When the (001) facet of NbYO$_{4}$ [No. 13] (7.9 Å thick film) is calculated with HSE06@PBE, the calculated band gap is 5.60 eV. Measurements on bulk NbYO4 (monoclinic fergusonite, C2/c) find a band gap of 4.55 eV (powder, UV-vis diffuse reflectance).

We ran PBEsol+D3 on β-InSe [P63/mmc] and found that its calculated band gap is 0.29 eV. In experiments on InSe (P63/mmc), the band gap is 1.34 eV (as the energy of the lowest free exciton, at 17 K, by optical absorption, on a single crystal).

When the (100) facet of MgKSb [No. 129] (14.5 Å thick film) is calculated with HSE06@PBE, the calculated band gap is 1.55 eV.

We ran DFT-LDA on a 2D sheet of Ga$_{5}$AlSe$_{6}$ and found that its calculated band gap is 1.74 eV.

When a 2D sheet of orthorhombic GeSe (4 monolayers) is calculated with HSE06@PBE, the calculated band gap is 1.31 eV. In experiments on GeSe (Pnma), the band gap is 1.26 eV (nanostructure, 4 layers, diffuse reflectance).

We ran PBE+D3 on the (11$\bar{2}$0) facet of Al$_{2}$SrSi$_{2}$ [No. 164] (10.4 Å thick film) (remark: doubtful: the gap is so narrow that the bands may be crossed or inverted) and found that its calculated band gap is 0.12 eV.

We ran DFT (PBE) on the (110) facet of CuNi$_{2}$Ir [No. 47] (8.4 Å thick film) and found that its calculated band gap is 0.00 eV.

When the (110) facet of ordered Sc$_{0.5}$In$_{0.5}$N [No. 123] (9.1 Å thick film) is calculated with HSEsol, the calculated band gap is 0.94 eV.

When a sheet of MoTe4Br [P-1] (1 layer) is calculated with HSE06 hybrid DFT, the calculated band gap is 1.62 eV.

When NbS$_{2}$Cl$_{2}$ [No. 12] is calculated with GLLB-SC, the calculated band gap is 2.33 eV. In experiments on it, the band gap is 1.89 eV (single crystal, 298 K, indirect, optical absorption).

When the (001) facet of wolframite-type TaScO$_{4}$ (5.2 Å thick film) is calculated with DFT (PBE), the calculated band gap is 2.95 eV.

We ran HSE06@PBE on the (11$\bar{2}$0) facet of ZnSiN$_{2}$ [No. 160] (7.6 Å thick film) and found that its calculated band gap is 2.58 eV.

When the (110) facet of SnKCsCl$_{6}$ [No. 216] (11.1 Å thick film) is calculated with PBE0@PBE, the calculated band gap is 4.76 eV.

When the (100) surface of tetragonal SrTiO3 [I4/mcm] (8.2 Å film) is calculated with DFT (PBEsol) (remark: doubtful: the cells may differ in a second way, such as a distortion that only some of them made, so their differences needn't come from the stated change), the calculated band gap is 2.47 eV. Experiment gives bulk SrTiO3 (perovskite, I4/mcm) a band gap of 3.22 eV (single crystal, 8 K, photoluminescence).

We ran DFT-LDA on AsTaO$_{4}$ [No. 7] and found that its calculated band gap is 2.60 eV.

When ordered Mg$_{0.5}$Cd$_{0.5}$S [No. 156] is calculated with HSE06@PBE, the calculated band gap is 2.91 eV.

When PbF$_{4}$ [No. 139] is calculated with r2SCAN+D3(BJ) (remark: doubtful), the calculated band gap is 2.57 eV.

When the (001) facet of Nb$_{5}$Sb$_{4}$ [No. 87] (5.4 Å thick film) is calculated with DFT (PBE), the calculated band gap is 0.00 eV. Measurements on bulk Nb5Sb4 (I4/m) find a band gap of 0 eV (a metal, no gap).

When Co$_{3}$Nb [No. 194] is calculated with DFT (PBE), the calculated band gap is 0.00 eV.

When a 2D sheet of ScHO$_{2}$ [No. 36] (1-layer slab) is calculated with HSE06 hybrid DFT, the calculated band gap is 5.27 eV.

We ran DFT-LDA on ordered CdS$_{0.5}$Te$_{0.25}$Se$_{0.25}$ [No. 121] and found that its calculated band gap is 0.69 eV.

We ran DFT (PBEsol) on emplectite BiCuS$_{2}$ and found that its calculated band gap is 0.47 eV. When it is measured, the band gap is 1.65 eV.

When a 2D sheet of NiClI [No. 160] (1-layer slab) is calculated with HSE03, the calculated band gap is 1.85 eV.

We ran DFT (PBE) on the (001) facet of B20 MnSi (6.7 Å thick film) and found that its calculated band gap is 0.00 eV. In the lab, bulk MnSi (P213) shows a band gap of 0 eV (a metal, no gap).